Calculated properties

ordered KCuSe0.25S0.75 [Imm2] (biaxially strained by -2.4% in the (010) plane) was studied in r2SCAN, where its average volume per atom equals 21.4 Å³/atom.

Mo6PtCu [Pm-3] was studied in LDA, where its average volume per atom equals 14.5 Å³/atom.

SrGeBr6 [Fm-3m] was studied in HSE06, where its average volume per atom equals 42.0 Å³/atom.

Within HSE06+D3(BJ), CdCa2I6 [C2/m] is found to have an average volume per atom of 36.8 Å³/atom.

Within HSEsol, GaZn2PtBa [I4mm] is found to have an average volume per atom of 21.1 Å³/atom.

Within PET-OMAD-S+D3(BJ) (machine-learned potential), WZ GaAs (biaxially strained by +3% in the (11-20) plane) is found to have an average volume per atom of 22.9 Å³/atom. In the lab, unstrained GaAs (F-43m) shows a volume of 22.59 Å³/atom (diffraction).

AgPt2S3 [P-3m1] was studied in PBEsol, where its average volume per atom equals 18.0 Å³/atom.

In2IrSr [Cmcm] was studied in PET-OMat-S (machine-learned potential), where its average volume per atom equals 24.9 Å³/atom.

Within SevenNet-0 (machine-learned potential), zinc blende BeO (biaxially strained by +1% in the (110) plane) is found to have an average volume per atom of 7.1 Å³/atom. As measured, unstrained BeO (P63mc) has a volume of 6.90 Å³/atom (diffraction).

La2IrNi2 [Immm] was studied in r2SCAN+rVV10, where its average volume per atom equals 19.4 Å³/atom.

ordered CaCd0.5Zn1.5Te3 [P3m1] was studied in LDA, where its average volume per atom equals 32.3 Å³/atom.

Within HSE06, Ag3NO3Se [R3c] is found to have an average volume per atom of 15.7 Å³/atom.

LiO [C2/m] (ε_[010] = -1.2%, uniaxial) was studied in SCAN, where its average volume per atom equals 8.7 Å³/atom. Experiment gives unstrained LiO (P63/mmc) a volume of 8.37 Å³/atom (diffraction).

Within MACE-MPA-0 (machine-learned potential), In2GaAl2N5 [R3m] is found to have an average volume per atom of 12.8 Å³/atom.

Within CAM-B3LYP, InVO4 [I41/a] is found to have an average volume per atom of 11.0 Å³/atom. Measurements on InVO4 (Cmcm) find a volume of 13.53 Å³/atom (diffraction).

Within r2SCAN, SnAg5 [R32] (biaxially strained by +2.4% in the (10-10) plane) is found to have an average volume per atom of 18.7 Å³/atom.

WSrCd2O6 [C2/m] was studied in PET-OMAD-S+D3(BJ) (machine-learned potential), where its average volume per atom equals 13.4 Å³/atom.

Within r2SCAN, Ga3B4As7 [R3m] is found to have an average volume per atom of 17.4 Å³/atom.

BeCu2SnS4 [I-42m] was studied in PET-OMat-S (machine-learned potential), where its average volume per atom equals 18.7 Å³/atom.

ordered BeSn0.5Ge0.5As2 [I-4] was studied in PBEsol, where its average volume per atom equals 20.7 Å³/atom.

Ga2Sr [P6/mmm] was studied in PBEsol, where its average volume per atom equals 25.0 Å³/atom.

S [Cmme] was studied in LDA (remark: doubtful: it relaxed to a cell whose proportions differ from the given one's by over 8%), where its average volume per atom equals 21.5 Å³/atom. When S (Fddd) is measured, the volume is 25.78 Å³/atom (diffraction).

ordered HgS0.4Se0.4Te0.2 [R3m] was studied in r2SCAN+D3(BJ), where its average volume per atom equals 28.8 Å³/atom.

VLaO4 [I41/a] was studied in HSE06, where its average volume per atom equals 13.4 Å³/atom. Experiment gives VLaO4 (P21/c) a volume of 13.91 Å³/atom (diffraction).